crystal  symmetry  system  method  result  experiment
hexagonal Hf4Te5  P6_3/mmc  -  r²SCAN+D3  exfoliation energy 30.4 meV/Å^2; exfoliation energy without dispersion correction 6.6 meV/Å^2  -
monoclinic Rh2Te3O9  Cc  -  DFT (r2SCAN)  ΔG_OH* -0.24 eV; OER overpotential 0.86 V; free energy change from *OH to *O 1.21 eV; absolute deviation of ΔG_O − ΔG_OH from 1.6 eV 0.39 eV  -
tetragonal Si2OSe3  P-4n2  -  DFT (r2SCAN)  atomic volume 25.1 Å³ per atom  -
hexagonal Ti3CuN2  P6_3/mmc  -  DFT (r2SCAN)  magnetization M 0.00 μB per atom  -
MoGaAl  Cmcm  -  hybrid DFT (HSE06)  ρ 7.10 g/cm^3; decomposition energy (negative if stable) 19 meV per atom  -
tetragonal CaCsAs  P4/nmm  -  r²SCAN+rVV10  formation enthalpy -1.08 eV atom⁻¹  -
orthorhombic FeNb11Si24  C222  -  DFT (r2SCAN)  ρ 5.63 g/cm^3; decomposition energy (negative if stable) 43 meV per atom; cohesive energy per atom 5.68 eV atom⁻¹; electronic DOS g(EF) 0.32 per eV per atom  -
rhombohedral Al2Tb2Si3  R-3m  elements: metals  DFT (r2SCAN)  E_form of the lowest-energy stoichiometric antisite pair 1.68 eV  -
rhombohedral W10Ti3C13  R-3m  -  DFT (r2SCAN)  atomic volume 10.3 Å³ per atom  -
monoclinic Pt3NiCo2(010)  P2_1/m  -  DFT (r2SCAN)  E_surf 2.16 J/m^2  -
orthorhombic ThMgO3  Pnma  -  DFT (r2SCAN)  formation enthalpy -3.58 eV atom⁻¹  -
Ba3PdV4(PO4)8  C2/m  -  r²SCAN+U  atomic volume 13.0 Å³ per atom  -
tetragonal Fe2B  I4/mcm  -  DFT (r2SCAN)  largest site-resolved magnetic moment 2.45 μB; net magnetization 1.97 T; magnitude of the spin polarisation P at the Fermi energy 58 %; energetic preference for ferromagnetism over the lowest-lying alternative ordering 164 meV per magnetic atom  ordered moment 1.9 μB (tetragonal CuAl2-type, for Fe), saturation magnetisation 1.51 T (293 K)
orthorhombic BiAgK2(310)  Cmcm  -  r²SCAN+rVV10  E_surf 0.46 J/m^2  -
Mg2Cu3Si  P4132  -  DFT (r2SCAN)  shear modulus μ 69 GPa; Young's modulus E 172 GPa  -
hexagonal ZnRbP  P6_3/mmc  -  r²SCAN+rVV10  magnetization M 0.00 μB per atom  -
orthorhombic Al2RbCs2AsSe3(101)  P2_12_12_1  -  r²SCAN+rVV10  depth of the conduction band minimum below the vacuum level in semilocal DFT 0.81 eV; semi-local DFT ionization potential (IP) 2.92 eV  -
hexagonal Zn3CuMg2(10-13)  P6_3/mmc  -  DFT (r2SCAN)  E_surf 1.24 J/m^2  -
Ba2EuZn2  I4/mmm  -  DFT (r2SCAN)  magnetization M 0.00 μB per atom  -
cubic Pt2Ca2O7  Fd-3m  -  DFT (r2SCAN)  largest site-resolved magnetic moment 0.30 μB; net magnetization 0.17 T; magnitude of the spin polarisation P at the Fermi energy 76 %; energetic preference for ferromagnetism over the lowest-lying alternative ordering 13 meV per magnetic atom  -
orthorhombic Mo6Ti18N23  Pmmm  -  DFT (r2SCAN)  ρ 6.38 g/cm^3; decomposition energy (negative if stable) 35 meV per atom; cohesive energy per atom 6.43 eV atom⁻¹; electronic DOS g(EF) 0.35 per eV per atom  -
monoclinic Sr4SiTeSe  Cc  -  r²SCAN+rVV10  magnetization M 0.00 μB per atom  -
zinc-blende AlP  F-43m  -  hybrid DFT (HSE06)  magnetization M 0.00 μB per atom  -
hexagonal HfC  P6_3/mmc  -  DFT (r2SCAN)  atomic volume 12.5 Å³ per atom  -